formula; space group; system; functional; remark; electrical resistivity at 300 K [uOhm cm]; expt.
fluorite-type PtGa2; -; -3% biaxial strain in the (110) plane, other dimensions held; GGA-PBEsol; -; 11; unstrained PtGa2 (Fm-3m): resistivity 19.05 μΩ cm (single crystal, 293 K, four-probe)
OsSi; Pm-3m; -; GGA-PBEsol; doubtful; 4; -
rock-salt yttrium monosulfide; -; -; r²SCAN; -; 26; -
B1 scandium monosulfide; -; at 2 GPa; r²SCAN; -; 33; ScS (Fm-3m) at ambient pressure: resistivity 20 μΩ cm (300 K)
B2 ScAg; Pm-3m; -; r²SCAN; -; 19; -
VNb2CN2; P-6m2; on the lattice of TaNb2CN2; GGA-PBEsol; -; 22; -
hexagonal titanium diboride; -; -4.5% biaxial strain in the (0001) plane; r²SCAN; -; 5; unstrained TiB2 (P6/mmm): resistivity 6.7 μΩ cm (single crystal, 298 K, 16.5 and 90 deg to growth axis)
phi-AgIn2; I4/mcm; at 1 GPa; GGA-PBEsol; -; 10; -
B2 Ta1 Ti1; P4/mmm; -; GGA-PBEsol; -; 6; -
Nb2 Ta1 W1; Fm-3m; on the lattice of TaWMo2; GGA-PBEsol; -; 7; -
Al2 Ir1 Ti1; I-4m2; -; GGA-PBEsol; -; 44; -
Ba (barium metal); Im-3m; -; GGA-PBEsol; -; 30; resistivity 35.7 μΩ cm (bcc, 293 K)
TiP (titanium monophosphide); P6_3/mmc; -; GGA-PBEsol; -; 29; -
epsilon-zirconium dihydride; I4/mmm; -; r²SCAN; -; 15; -
Al1 Cu1 Ni1 Ta1; P4mm; -; r²SCAN; -; 19; -
CsCl-type RhMg; -; -; r²SCAN; -; 4; -
Co2P (dicobalt phosphide); Fm-3m; -; r²SCAN; -; 5; -
PtCu3; Pm-3m; at 12 GPa; r²SCAN; doubtful; 3; PtCu3 (ordered L1_2, Pm-3m) at ambient pressure: resistivity 2.7 μΩ cm (298 K, phonon part only, residual resistivity subtracted)
V (vanadium); Im-3m; -; GGA-PBEsol; -; 25; resistivity 20.2 μΩ cm (300 K)
ε-HfH2; I4/mmm; +0.8% biaxial strain in the (001) plane; GGA-PBEsol; -; 11; -
Hf1 N4 Ti2 Zr1; P4mm; -; GGA-PBEsol; -; 26; -
N3 Ta2 Ti1; P-6m2; -; GGA-PBEsol; -; 28; -
α-titanium; -; -; GGA-PBEsol; -; 52; resistivity 42 μΩ cm (bulk)
NbW3; P4/mmm; -; GGA-PBEsol; -; 4; -